Computed values

When Ba2CuH6 [No. 225] is calculated with r²SCAN, the volume is 13.7 Å³ per atom. We ran r²SCAN on Ca2TiV2F18 [No. 2] and found that its volume is 14.1 Å³ per atom. When AuPH2 [No. 152] is calculated with r2SCAN+rVV10, the volume is 15.1 Å³ per atom. We ran r2SCAN+rVV10 on PbI2 [No. 62] and found that its volume is 38.2 Å³ per atom. Experiment gives PbI2 (R-3m) a volume of 41.84 Å³/atom (diffraction). We ran r2SCAN+rVV10 on KSbP2S6 [P212121] and found that its volume is 24.4 Å³ per atom. As measured, KSbP2S6 (P21) has a volume of 24.63 Å³/atom (293 K, diffraction). When RhPt3Al3Ge [No. 146] is calculated with PBE, the volume is 14.8 Å³ per atom. We ran r²SCAN on Mg5Ni2Ge [No. 140] and found that its volume is 17.7 Å³ per atom. We ran r2SCAN+rVV10 on Hg3ZrTe2Br6 [P21/c] and found that its volume is 32.9 Å³ per atom. We ran r²SCAN on LaReBN [No. 129] and found that its volume is 14.3 Å³ per atom. We ran r²SCAN on Co3IrN [No. 221] and found that its volume is 10.7 Å³ per atom. We ran r²SCAN on CaZn3Ga2 [No. 65] and found that its volume is 17.9 Å³ per atom. We ran r2SCAN+rVV10 on TlPb2S2Cl [No. 139] and found that its volume is 28.2 Å³ per atom. We ran r2SCAN+rVV10 on K2CaGeCl6 [No. 225] and found that its volume is 29.2 Å³ per atom. We ran optB86b-vdW on PbBiTe3 [R3m] and found that its volume is 34.1 Å³ per atom. We ran HSE06+D3 on In2Se3 [No. 160] and found that its volume is 26.1 Å³ per atom. Experimentally, In2Se3 (R3m) has a volume of 27.25 Å³/atom (diffraction). We ran r²SCAN on jadeite (NaAlSi2O6) [C2/c] and found that its volume is 10.1 Å³ per atom. Experimentally, it has a volume of 10.03 Å³/atom (114 K, diffraction). We ran PBE on NaBiF4 [No. 166] and found that its volume is 15.8 Å³ per atom. When tetragonal scheelite BiVO4 is calculated with r2SCAN+D4, the volume is 12.6 Å³ per atom. In the lab, BiVO4 (Pbcn) shows a volume of 13.46 Å³/atom (diffraction). When HfSeS2 [No. 11] is calculated with r2SCAN+D4, the volume is 21.5 Å³ per atom. We ran r2SCAN+D4 on La2O(IO3)(IO4) [No. 29] and found that its volume is 15.5 Å³ per atom. When HfNiSb [No. 216] is calculated with r²SCAN, the volume is 18.7 Å³ per atom. When ordered Ba0.5Ca0.5TiO3 [No. 26] is calculated with r²SCAN, the volume is 12.2 Å³ per atom. When Mg2HgGa [No. 225] is calculated with r²SCAN, the volume is 19.6 Å³ per atom. When RaBaPb2 [No. 38] is calculated with r²SCAN, the volume is 43.5 Å³ per atom.